O3SnTi in R-3 was studied in HSE06, where its cell volume per atom equals 17.3 A^3/atom. Within HSE06+D3, BaIn2S4Se2Si in P31 is found to have a cell volume per atom of 25.1 A^3/atom. O16SnZr7 in P-1 was studied in r2SCAN, where its cell volume per atom equals 11.8 A^3/atom. Within r2SCAN, TaMo2Ga2B4 in Immm is found to have a cell volume per atom of 10.8 A^3/atom. CaN10Ta4Ti2 in Amm2 was studied in r2SCAN, where its cell volume per atom equals 12.1 A^3/atom. Ba2HfKO7Ta in P4/nmm was studied in r2SCAN, where its cell volume per atom equals 15.3 A^3/atom. Within HSEsol, Si6O11S2 in C2 is found to have a cell volume per atom of 16.2 A^3/atom. Within r2SCAN, IrCuBe2 in Fm-3m is found to have a cell volume per atom of 10.2 A^3/atom. Within r2SCAN, Ac2I3Li in I4/mmm is found to have a cell volume per atom of 38.0 A^3/atom. Within HSEsol, Cd6GeMg11Se30Zn12 in P1 is found to have a cell volume per atom of 24.9 A^3/atom. Y3Pt5Se in Pmmn was studied in r2SCAN, where its cell volume per atom equals 19.7 A^3/atom. GaO3Tl in P63/mmc was studied in HSE06, where its cell volume per atom equals 12.2 A^3/atom. Within r2SCAN+U, Na3O5W in P21/c is found to have a cell volume per atom of 15.2 A^3/atom. O26P6Sr10 in P-3 was studied in r2SCAN, where its cell volume per atom equals 14.1 A^3/atom. Within r2SCAN, Nd2O12Pa3Pm in Fddd is found to have a cell volume per atom of 13.6 A^3/atom. Bi2O5Sr2 in P21/m was studied in HSE06, where its cell volume per atom equals 19.2 A^3/atom. GaLiPt2 in P4/mmm was studied in r2SCAN, where its cell volume per atom equals 13.7 A^3/atom. Ga6In9K2O24Tl in C2/m was studied in r2SCAN, where its cell volume per atom equals 12.4 A^3/atom. Ag2InS4Sc in I-4 was studied in r2SCAN+rVV10, where its cell volume per atom equals 24.1 A^3/atom. As measured, Na2SO4 (Cmcm) has a volume of 12.57 Å³/atom (diffraction). Within r2SCAN+rVV10, sodium sulphate in P6222 is found to have a cell volume per atom of 12.8 A^3/atom. Within r2SCAN, CoTi3O7 in P-1 is found to have a cell volume per atom of 10.4 A^3/atom. FeHfTe in F-43m was studied in r2SCAN, where its cell volume per atom equals 18.2 A^3/atom. In experiments on MgAl2O4 (Fd-3m), the volume is 9.45 Å³/atom (diffraction). calcium ferrite-type magnesium aluminate was studied in HSE06, where its cell volume per atom equals 8.5 A^3/atom. ScTl2B in R-3m (no spin) was studied in r2SCAN, where its cell volume per atom equals 20.4 A^3/atom. AsCsO3 in P21/c was studied in r2SCAN+rVV10, where its cell volume per atom equals 19.7 A^3/atom. Within r2SCAN+rVV10, AlGaSe3 in Cc is found to have a cell volume per atom of 24.8 A^3/atom. Within r2SCAN, MgRuSm4 in F-43m is found to have a cell volume per atom of 28.1 A^3/atom. AlAu2InTh in P4/nmm was studied in r2SCAN, where its cell volume per atom equals 21.6 A^3/atom. Within r2SCAN, La2SnTe in R-3m is found to have a cell volume per atom of 35.6 A^3/atom. NaBiS2 in I41/amd was studied in r2SCAN+rVV10, where its cell volume per atom equals 23.0 A^3/atom. Within r2SCAN, BaBi2Ca6O6Si in Cmcm is found to have a cell volume per atom of 20.7 A^3/atom. Within r2SCAN+rVV10, Nb2PbS4Sn in R-3m is found to have a cell volume per atom of 20.8 A^3/atom.